crystal	symmetry	system	functional	result	experimental value
AuCuO	P2₁/m, no. 11	(100) plane strained biaxially by +0.5%	HSE06	unit-cell parameter a 4.532 Å; cell parameter along the b axis 6.448 Å; c-axis length 6.333 Å; volumetric mass density 9.934 g cm⁻³; mean NN distance 1.928 Å; shortest bond length from O to its first coordination sphere 1.862 Å	-
Ni₄AuAgIn₆	P2/m, no. 10	-	r²SCAN	unit-cell parameter a 5.320 Å; cell parameter along the b axis 8.982 Å; c-axis length 5.427 Å; volumetric mass density 9.003 g cm⁻³; mean NN distance 2.668 Å; lattice parameter β (conventional cell) 119.1 °	-
PbZn₄Te₅	R3̄m, no. 166	under an applied pressure of 4 GPa	r²SCAN	unit-cell parameter a 4.054 Å; c-axis length 50.44 Å; volumetric mass density 7.680 g cm⁻³; mean NN distance 2.844 Å; shortest bond length from Pb to its first coordination sphere 3.121 Å; longest Pb–X distance (X = first-shell neighbor) 3.121 Å	-
Ga₄SnSb₂Te	Fmm2, no. 42	-	r²SCAN	unit-cell parameter a 8.726 Å; cell parameter along the b axis 26.11 Å; c-axis length 12.39 Å; volumetric mass density 5.425 g cm⁻³; mean NN distance 2.641 Å; shortest bond length from Sn to its first coordination sphere 2.600 Å	-
Sn3SeTe2	I4/mmm	-	r²SCAN	unit-cell parameter a 4.431 Å; c-axis length 18.75 Å; volumetric mass density 6.230 g cm⁻³; mean NN distance 3.067 Å; shortest bond length from Sn to its first coordination sphere 2.999 Å; longest Sn–X distance (X = first-shell neighbor) 3.221 Å	-
C12H12N2Te2	P-1	at 3 GPa	HSE06+D3	unit-cell parameter a 6.446 Å; cell parameter along the b axis 7.108 Å; c-axis length 7.340 Å; volumetric mass density 2.658 g cm⁻³; mean NN distance 1.213 Å; shortest bond length from Te to its first coordination sphere 2.101 Å	-
orthorhombic La₂CuO₄	-	(001) plane strained biaxially by +1%	r²SCAN	unit-cell parameter a 5.364 Å; cell parameter along the b axis 13.25 Å; c-axis length 5.405 Å; volumetric mass density 7.006 g cm⁻³; mean NN distance 2.155 Å; shortest bond length from O to its first coordination sphere 1.908 Å	La2CuO4 (Cmce): a = 5.351 Å (295 K, powder XRD, on the paper's own axes); unstrained La2CuO4 (Cmce): density = 7.03 g/cm³ (single crystal, annealed in N2)
eta-AuSn₄	Ccce, no. 68	-	r²SCAN	unit-cell parameter a 6.493 Å; cell parameter along the b axis 12.04 Å; c-axis length 6.535 Å; volumetric mass density 8.737 g cm⁻³; mean NN distance 2.892 Å; shortest bond length from Au to its first coordination sphere 2.892 Å	a = 6.516 Å (298 K, Bond X-ray diffractometry, on the paper's own axes); AuSn4 (η, PtSn4 type, Aea2): density = 9.2 g/cm³
FeRu₃Al₁₂	Amm2, no. 38	-	r²SCAN	unit-cell parameter a 6.469 Å; cell parameter along the b axis 9.096 Å; c-axis length 9.094 Å; volumetric mass density 4.238 g cm⁻³; mean NN distance 2.409 Å; shortest bond length from Al to its first coordination sphere 2.351 Å	-
Al5As2Sb3	R-3m	-1% uniaxial strain along [0001]	r²SCAN	unit-cell parameter a 3.856 Å; c-axis length 49.45 Å; volumetric mass density 5.084 g cm⁻³; mean NN distance 2.720 Å; shortest bond length from Al to its first coordination sphere 2.641 Å; longest Al–X distance (X = first-shell neighbor) 2.891 Å	-
Sb₂Se₂Te	R3̄m, no. 166	uniaxially strained by +1% along [0001]	HSE06+D3	unit-cell parameter a 4.084 Å; c-axis length 30.00 Å; volumetric mass density 6.083 g cm⁻³; mean NN distance 2.856 Å; shortest bond length from Te to its first coordination sphere 3.128 Å; longest Te–X distance (X = first-shell neighbor) 3.128 Å	unstrained Sb2Se2Te (tetradymite type, R-3m): a = 4.105 Å
Sn5SiC4	R3m	at 8 GPa	r²SCAN+rVV10	unit-cell parameter a 3.055 Å; c-axis length 58.27 Å; volumetric mass density 7.085 g cm⁻³; mean NN distance 2.159 Å; shortest bond length from C to its first coordination sphere 1.495 Å; longest C–X distance (X = first-shell neighbor) 1.857 Å	-
TaCo4Al5	P4/mmm	+0.5% biaxial strain in the (001) plane	r²SCAN	unit-cell parameter a 2.842 Å; c-axis length 15.30 Å; volumetric mass density 7.411 g cm⁻³; mean NN distance 2.490 Å; shortest bond length from Al to its first coordination sphere 2.448 Å; longest Al–X distance (X = first-shell neighbor) 2.458 Å	-
ordered Ta₀.₅Nb₀.₅Pd₃	P2₁/m, no. 11	under an applied pressure of 8 GPa	r²SCAN	unit-cell parameter a 4.813 Å; cell parameter along the b axis 4.520 Å; c-axis length 10.89 Å; volumetric mass density 12.79 g cm⁻³; mean NN distance 2.719 Å; shortest bond length from Ta to its first coordination sphere 2.715 Å	-
In₂ZnN	Cmcm, no. 63	uniaxially strained by +1.5% along [100]	r²SCAN	unit-cell parameter a 3.403 Å; cell parameter along the b axis 16.61 Å; c-axis length 4.826 Å; volumetric mass density 7.525 g cm⁻³; mean NN distance 2.436 Å; shortest bond length from In to its first coordination sphere 2.299 Å	-
monoclinic ZnWO₄	-	uniaxially strained by +1% along [001]	HSE06	unit-cell parameter a 4.689 Å; cell parameter along the b axis 5.722 Å; c-axis length 4.979 Å; volumetric mass density 7.787 g cm⁻³; mean NN distance 1.872 Å; shortest bond length from O to its first coordination sphere 1.787 Å	ZnWO4 (P2/c): a = 4.699, b = 5.729, c = 4.937 Å (single crystal, 293 K, single-crystal X-ray diffraction, on the paper's own axes); unstrained ZnWO4 (P2/c): density = 7.8 g/cm³ (experimental density)
Pt2Si3	P63/mmc	at 12 GPa	r²SCAN	unit-cell parameter a 3.827 Å; c-axis length 11.84 Å; volumetric mass density 10.49 g cm⁻³; mean NN distance 2.417 Å; shortest bond length from Pt to its first coordination sphere 2.377 Å; longest Pt–X distance (X = first-shell neighbor) 2.658 Å	Pt2Si3 (P63/mmc): a = 3.841, c = 11.924 Å (film, X-ray diffraction)
MgSc2N	P63/mmc	-3% biaxial strain in the (0001) plane	r²SCAN	unit-cell parameter a 3.141 Å; c-axis length 15.91 Å; volumetric mass density 3.132 g cm⁻³; mean NN distance 2.432 Å; shortest bond length from Mg to its first coordination sphere 3.141 Å; longest Mg–X distance (X = first-shell neighbor) 3.285 Å	-
ordered Sb₀.₅P₀.₅As₂Al₂	Imm2, no. 44	under an applied pressure of 8 GPa	r²SCAN	unit-cell parameter a 3.868 Å; cell parameter along the b axis 3.876 Å; c-axis length 29.32 Å; volumetric mass density 4.233 g cm⁻³; mean NN distance 2.393 Å; shortest bond length from Sb to its first coordination sphere 2.699 Å	-
γ-Cu₉In₄	-	-	GGA-PBEsol	unit-cell parameter a 9.047 Å; volumetric mass density 9.251 g cm⁻³; mean NN distance 2.548 Å; shortest bond length from Cu to its first coordination sphere 2.476 Å; longest Cu–X distance (X = first-shell neighbor) 3.201 Å	a = 9.097 Å (cubic)
RbClF	I4/mmm, no. 139	-	HSE06	unit-cell parameter a 4.022 Å; c-axis length 19.08 Å; volumetric mass density 3.011 g cm⁻³; mean NN distance 2.431 Å	-
Ag₆GeSO₈	I4₁/amd, no. 141	(001) plane strained biaxially by +1%	r²SCAN	unit-cell parameter a 7.049 Å; c-axis length 18.05 Å; volumetric mass density 6.516 g cm⁻³; mean NN distance 1.862 Å; shortest bond length from Ge to its first coordination sphere 1.768 Å; longest Ge–X distance (X = first-shell neighbor) 1.768 Å	unstrained Ag6GeSO8 (I41/amd): a = 7.149, c = 18.063 Å (diffraction)
TiO₂	P6₃/mmc, no. 194	under an applied pressure of 2 GPa	GGA-PBEsol	unit-cell parameter a 5.865 Å; c-axis length 9.556 Å; volumetric mass density 1.864 g cm⁻³; mean NN distance 1.794 Å; shortest bond length from O to its first coordination sphere 1.794 Å; longest O–X distance (X = first-shell neighbor) 1.794 Å	TiO2 (rutile, P42/mnm) at ambient pressure: density = 4.26 g/cm³ (white pigment)
AgAlS₂	R3m, no. 160	-	HSE06	unit-cell parameter a 3.520 Å; c-axis length 20.65 Å; volumetric mass density 4.474 g cm⁻³; mean NN distance 2.409 Å	AgAlS2 (chalcopyrite, I-42d): density = 3.94 g/cm³
PtAg	R3̄m, no. 166	(0001) plane strained biaxially by +1%	r²SCAN	unit-cell parameter a 2.825 Å; c-axis length 28.17 Å; volumetric mass density 15.50 g cm⁻³; mean NN distance 2.825 Å; shortest bond length from Ag to its first coordination sphere 2.825 Å; longest Ag–X distance (X = first-shell neighbor) 2.895 Å	-
Zr3NiLiCuAl3	P-62c	at 12 GPa	r²SCAN	unit-cell parameter a 6.364 Å; c-axis length 7.786 Å; volumetric mass density 5.884 g cm⁻³; mean NN distance 2.511 Å; shortest bond length from Cu to its first coordination sphere 2.461 Å; longest Cu–X distance (X = first-shell neighbor) 2.739 Å	-
Sc2CrAuC	Cmmm	spins up-up-down	GGA-PBEsol	unit-cell parameter a 6.357 Å; cell parameter along the b axis 6.324 Å; c-axis length 3.809 Å; volumetric mass density 7.611 g cm⁻³; mean NN distance 2.246 Å	-
C6Al2Cl10N2S4	P-1	at 0.5 GPa	r²SCAN+D3(BJ)	unit-cell parameter a 6.883 Å; cell parameter along the b axis 7.088 Å; c-axis length 11.35 Å; volumetric mass density 2.089 g cm⁻³; mean NN distance 1.761 Å; shortest bond length from N to its first coordination sphere 1.339 Å	C6Al2Cl10N2S4 (P-1): a = 7.202, b = 7.229, c = 11.284 Å (293 K, X-ray diffraction, on the paper's own axes)
RhAu₈	I4/mmm, no. 139	uniaxially strained by -3% along [001]	r²SCAN	unit-cell parameter a 8.759 Å; c-axis length 4.011 Å; volumetric mass density 18.11 g cm⁻³; mean NN distance 2.858 Å; shortest bond length from Rh to its first coordination sphere 2.852 Å; longest Rh–X distance (X = first-shell neighbor) 2.895 Å	-
Fe₄Ir	I4/m, no. 87	-	GGA-PBEsol	unit-cell parameter a 6.447 Å; c-axis length 2.835 Å; volumetric mass density 11.71 g cm⁻³; mean NN distance 2.459 Å	-
KBe₂BO₃F₂	R32, no. 155	-	GGA-PBEsol	unit-cell parameter a 4.432 Å; c-axis length 18.80 Å; volumetric mass density 2.397 g cm⁻³; mean NN distance 1.598 Å	a = 4.427, c = 18.744 Å, density = 2.4 g/cm³ (single crystal)
ordered Cd₀.₇₅Zn₀.₂₅Se	R3m, no. 160	-	HSE06	unit-cell parameter a 4.260 Å; c-axis length 41.99 Å; volumetric mass density 5.423 g cm⁻³; mean NN distance 2.585 Å	-